Simulation summary

| compound | symmetry | system | method | result | experimental value |
|---|---|---|---|---|---|
| olivine Mg2SiO4 | - | - | r²SCAN, harmonic | min ω_opt(Γ) (r2SCAN, < 0 if imaginary) 103 1/cm; maximum Γ-point phonon frequency ω_max (r²SCAN, no non-analytic term correction) 986 1/cm; softest cell-doubling zone-boundary phonon in r2SCAN (imaginary frequencies given as negative) 71 1/cm; r²SCAN minimum phonon frequency (negative if imaginary, otherwise set to 0) 0 1/cm; ω_max (r2SCAN) 1076 1/cm; average phonon frequency (r2SCAN) 469 1/cm | highest zone-centre phonon = 987 cm⁻¹ (single crystal, infrared reflectivity) |
| CsCdAs (cesium cadmium arsenide) | P4/nmm | - | r²SCAN with spin-orbit coupling | signed inversion gap at the r2SCAN level (positive if normal, negative if inverted) 0.65 eV | - |
| CaCd3O4 | Cmmm | - | r²SCAN | elastic shear modulus 57 GPa; Young's modulus 151 GPa | - |
| Sr2Ga3 | Cmcm | - | r²SCAN | elastic shear modulus 27 GPa; Young's modulus 67 GPa | - |
| Cu-Zn-Al compound Cu4ZnAl | C2/m | - | the RPA on formation and cohesion (on r²SCAN's orbitals) | cohesive energy E_coh from ACFDT-RPA 3.03 eV atom⁻¹; RPA formation energy -0.143 eV atom⁻¹ | - |
| Fe-Ir compound Fe2Ir3 | I4/mmm | double counting: fixed, kelvin: 600 | r²SCAN+DMFT at 600 K with a fixed double counting, paramagnetic | gap in the paramagnetic DMFT spectral function 0.0 eV; largest single-axis instantaneous local moment from dynamical mean-field theory 2.16 Bohr magnetons | - |
| Ba2NiUO6 (barium nickel uranium oxide) | Fm-3m | - | r²SCAN+U | elastic shear modulus 59 GPa; Young's modulus 153 GPa | - |
| Sc-Ni-Al compound Sc3Ni3Al | Cmcm | (113) surface, nonmagnetic calculation | r²SCAN | electron work function 4.02 eV | - |
| Zr-Rh-Ga compound Zr2Rh5Ga | P4/mmm | - | r²SCAN | net spin moment 0.00 μ_B/atom | - |
| SrICl | Pnma | (001) surface | r²SCAN+rVV10 | valence band maximum below the vacuum level 7.12 eV | - |
| LiBe4Al | F-43m | - | r²SCAN | crystallographic density Dx 1.95 g/cc; energy above the convex hull of competing phases 16 meV/atom; atomisation energy per atom 3.44 eV atom⁻¹; density of states at the Fermi level 0.13 per eV per atom | - |
| BiSb3S6 | P21/m | - | HSE | calculated smallest direct gap 1.51 eV; calculated band-gap energy (incl. SOC) 1.24 eV | - |